First-principles data

In the lab, BaO2 (I4/mmm) shows a volume of 16.52 Å³/atom (diffraction). Calculations on BaO2 (space group Pnma) with GGA-PBEsol yield a V/N of 20 Å³/atom. With HISS, we obtain for the (0001) surface plane of iridium palladium arsenide (IrPd3As8) (space group R-3) (10.4 Å film) an electronic DOS in a window of about ±0.2 eV centered on the Fermi energy of 0.367 states/eV per atom. Calculations on the point defect Al_{Zn} (next to 3 S and 1 Se) in ordered ZnS0.5Se0.25Te0.25 (space group Pm) (under -2.4% of biaxial strain in the (001) plane ({10-10} on the underlying hexagonal axes), 12.5% Al) with GGA-PBEsol yield an a-axis length of 6.349 angstrom, a lattice constant b of 3.866 angstrom, a lattice parameter c of 7.172 angstrom, a mean distance between the dopant and its 4 nearest neighbours of 2.361 angstrom and a relative change in volume per atom of 2.586 %. Calculations on the point defect Al_{Au}^{×} (8-fold site) in yttrium gold aluminum silicide (YAu2Al4Si) (space group P4/nmm) (32-atom cell) with r2SCAN meta-GGA yield a mean outward NN displacement Δr around the defect of 0.044 angstrom and a maximum change in position of a host atom of 0.080 angstrom. With HSE03, we obtain for the (001) surface plane of AlNbO4 (aluminum niobate) (space group P2/c) (4.9 Å film) a calculated band gap of 3.9 eV. Calculations on the Mo-Ir compound MoIr (space group P4/mmm) with DFT-LDA yield an electronic DOS in a window of about ±0.2 eV centered on the Fermi energy of 0.536 states/eV per atom and a mean carrier speed at the Fermi energy of 7.153 10⁵ m/s. With GGA-PBEsol, we obtain for the (10-10) surface plane of cobalt nickel germanide (CoNiGe) (space group P-62m) (22.8 Å film) (remark: doubtful) a total magnetic moment per atom of 0.1 μB/atom. With SCAN+rVV10, we obtain for the point defect Au_{Sr}^{×} in strontium platinum gold nitride (Sr2PtAuN) (space group P4/mmm) (30-atom cell) an electronic DOS in a window of about ±0.4 eV centered on the Fermi energy of 0.379 states/eV per atom. Calculations on the point defect V_{Zn}^{×} (next to 2 Ni and 9 Zn) in Ni-Zn compound NiZn6 (space group Cmcm) (28-atom cell, Ni-rich) with r2SCAN+rVV10 yield a formation energy E_f of 0.9 eV. Calculations on the (100) surface of Ag2HgSI2 (space group Cmc21) (20.3 Å film) with vdW-DF3-opt2 yield a valence band maximum below the vacuum level of 6.0 eV. Calculations on ordered Mo0.75W0.25Se0.25S1.75 (space group Cm) with HISS+SOC (remark: doubtful: it includes the strain energy of another functional's geometry) yield an energy relative to the composition-weighted average of Mo3WS8 and Mo3WSe8 in their Imm2 forms of -0.482 meV per atom. With r2SCAN meta-GGA, we obtain for the (10-10) surface plane of Pd-Au-Ga compound Pd3Au3Ga2 (space group P-62m) (6.1 Å film) an electronic DOS in a window of about ±0.2 eV centered on the Fermi energy of 0.377 states/eV per atom. Calculations on Fe substituting for Co in Ru2CoAl3 (space group I4/mmm) (12.5% Fe) with mBEEF (remark: doubtful) yield an electronic DOS in a window of about ±0.4 eV centered on the Fermi energy of 0.452 states/eV per atom, a spin polarisation in the vicinity of the Fermi level of -4.93 %, a net spin magnetic moment per cell of 3.619 Bohr magnetons and a highest spin moment of any atom of 2.710 Bohr magnetons. Calculations on the (010) surface plane of barium bismuth oxide (Ba5Bi2O2) (space group C2/m) (8.3 Å film) with r2SCAN+D3(BJ)-ATM yield an EA of 2.2 eV. Calculations on cobalt nickel telluride (Co2NiTe6) (space group P-31m) with DFT-LDA (remark: doubtful: the k-mesh, or the interpolation on it, may be too coarse) yield an electronic DOS in a window of about ±0.2 eV centered on the Fermi energy of 0.508 states/eV per atom. Calculations on PtGaAlIn6O8 (space group F-43m) with HISS+SOC yield a V/N of 14 Å³/atom. Calculations on the (11-20) surface plane of Ti-Zn-Ga compound TiZnGa (space group P6_3/mmc) (8.4 Å film) with r2SCAN meta-GGA yield a work function φ of 4.6 eV. Calculations on a sheet of Mo2SeTe3 (space group Pm) (2 layers) with HSE06+D3(BJ) yield a calculated band gap of 0.0 eV. With r2SCAN meta-GGA, we obtain for the (110) surface plane of Y-Ti-Ru compound YTi2Ru3 (space group P4/mmm) (4.4 Å film) a specific surface energy of 2.0 J/m2. Calculations on the Zr-Mo-Cu compound Zr2MoCu (space group P4/mmm) with MACE-MPA-0 (machine-learned potential) yield a heat of formation of -0.1 eV/atom. Calculations on the Mo-Ir-Co compound Mo2Ir3Co3 (space group P-6m2) with rev-vdW-DF2 yield an electronic DOS in a window of about ±0.4 eV centered on the Fermi energy of 0.852 states/eV per atom, a spin polarisation in the vicinity of the Fermi level of 2.32 % and a highest spin moment of any atom of 0.670 Bohr magnetons. Calculations on the point defect Vac_{Hf}^{×} (next to 3 Hf, 1 Mo and 12 V) in Hf-V-Mo compound Hf3V8Mo (space group Cm) (36-atom cell, from the pure elements) with PET-MAD-S 1.6 (machine-learned potential) yield a formation energy E_f of 4.4 eV. With GGA-PBEsol, we obtain for the Cr-Ir compound CrIr (space group P4/mmm) a V/N of 13 Å³/atom. With GGA-PBEsol, we obtain for a neutral In vacancy (12-fold site) in Y3PdIn5 (space group P31m) (27-atom cell) an electronic DOS in a window of about ±0.4 eV centered on the Fermi energy of 0.420 states/eV per atom.